Calculated properties

crystal  space group  method  cell volume per atom [Å³/atom]  observed
Th3RuTe2  C2/m  r2SCAN+rVV10  30.3  -
orthorhombic Bi3IrO7  Cmcm, no. 63  r²SCAN  14.0  -
CaMg7Hg8Cd16Se32  P-42m  HSEsol  27.9  -
wurtzstannite CZTS  -  HSE06  20.2  Cu2ZnSnS4 (I-4): volume 20.02 Å³/atom (293 K, diffraction)
triclinic Nb2MoO8  P1, no. 1  HSE06  14.0  -
orthorhombic BaDyCuTe3  Cmcm, no. 63  r²SCAN  31.4  -
tetragonal DyScTe  P4/nmm, no. 129  r²SCAN  25.0  -
orthorhombic K2CaBr4  Pbam, no. 55  r2SCAN+rVV10  33.6  -
orthorhombic SrAl2O4 (strontium aluminate)  Pnma, no. 62  HSE06  10.1  SrAl2O4 (P21): volume 13.71 Å³/atom (diffraction)
monoclinic Nb6C5  -  GGA-PBEsol  11.9  volume 12.00 Å³/atom (diffraction)
Mn2GeO4  Imma  r²SCAN  11.3  -
Ba4MgAg3  Pmm2  r²SCAN  38.6  -
trigonal CuScS2  P3m1, no. 156  r²SCAN  18.1  volume 18.40 Å³/atom (diffraction)
monoclinic AuO  P2_1/c, no. 14  r²SCAN  14.8  -
trigonal Mn2Fe3Al4  P-3m1, no. 164  r²SCAN  13.1  -
orthorhombic La2HfSe5  Pnma, no. 62  r2SCAN+rVV10  24.6  -